| Crystal | Space group | System | Functional | Remark | Result | measured |
|---|---|---|---|---|---|---|
| Ir3CoO6 | Cmmm | - | r2SCAN | - | largest local spin magnetic moment μ_spin 2.650 μB | - |
| NaNdO2 | I41/amd | with the lattice vectors of NaGdO2 | PBEsol+U | doubtful: the cell isn't fully relaxed | largest local spin magnetic moment μ_spin 2.906 μB | - |
| manganese phosphorus trisulfide | C2/m | +0.8% (001) biaxial strain | LDA | - | largest local spin magnetic moment μ_spin 4.176 μB | unstrained MnPS3 (monoclinic layered, antiferromagnetic, C2/m): ordered moment = 4.43 μB (for Mn, neutron powder diffraction) |
| manganese difluoride | P42/mnm | with the lattice vectors of FeF2 | PBEsol | - | largest local spin magnetic moment μ_spin 4.382 μB | unstrained MnF2 (rutile, P42/mnm): ordered moment = 5 μB (for Mn) |
| HoAgSe2 | I41/amd | - | r2SCAN | - | largest local spin magnetic moment μ_spin 3.834 μB | - |
| Na2NiGe2O6 | Fdd2 | - | PBE+U | - | largest local spin magnetic moment μ_spin 1.790 μB | - |
| Li2CrO3 | C2/m | - | LDA | not the ground state | largest local spin magnetic moment μ_spin 1.650 μB | - |
| Mn3SSe2 | C2/m | +1.5% biaxial strain in the (010) plane | PBEsol | - | largest local spin magnetic moment μ_spin 4.097 μB; strain energy E_s 3.218 meV/atom; average in-plane normal stress (+ tensile, − compressive) 2.013 GPa | - |
| Mn2SSe | R-3m | +1.5% biaxial strain in the (0001) plane | PBE | - | largest local spin magnetic moment μ_spin 4.139 μB; strain energy E_s 3.127 meV/atom; average in-plane normal stress (+ tensile, − compressive) 1.855 GPa | - |
| Pb2FeNbO6 | Pmm2 | - | PBE | doubtful | largest local spin magnetic moment μ_spin 3.920 μB | PbFe0.5Nb0.5O3 (alloy, rhombohedral perovskite, R3): ordered moment = 0.8 μB (polycrystal, for Fe, 77 K, neutron diffraction) |
| Ba2FeVO6 | Pmm2 | - | HSE06 | - | largest local spin magnetic moment μ_spin 3.901 μB | - |
| β-manganese dioxide | - | -1.5% (001) biaxial strain | HSE06 | - | largest local spin magnetic moment μ_spin 2.503 μB | unstrained MnO2 (rutile, P42/mnm): ordered moment = 2.34 μB (for Mn, neutron scattering) |
| H2MnO2 | - | freestanding sheet, under an in-plane biaxial strain of +2% | PW91 | - | largest local spin magnetic moment μ_spin 4.631 μB; strain energy E_s 3.511 meV/atom; mean in-plane 2D stress (positive = tensile) 1.406 N/m | - |
| lanthanum gadolinium oxide | P3m1 | - | LDA | - | largest local spin magnetic moment μ_spin 6.982 μB | - |
| Ge2MoCrTe6 | - | sheet, +0.5% uniaxial strain in its plane, at right angles to a shortest lattice vector | rVV10 | - | largest local spin magnetic moment μ_spin 3.145 μB | - |
| CsLiVO3 | Cmcm | - | r2SCAN | - | largest local spin magnetic moment μ_spin 1.030 μB | - |